* AgTlTe2 [I-4m2, No. 119]: PBEsol formation energy -0.01 eV/atom; vs measured: formation enthalpy = -62.1 kJ/mol (298 K, EMF)
* LaScBi2O6 [R3, No. 146]: LDA formation energy -2.45 eV/atom
* SrAg4CTe [R3m, No. 160]: PET-MAD-S 1.6 (machine-learned potential) formation energy 0.20 eV/atom
* Sb2GeO5 [Imm2, No. 44]: PBE+D3(BJ) formation energy -0.97 eV/atom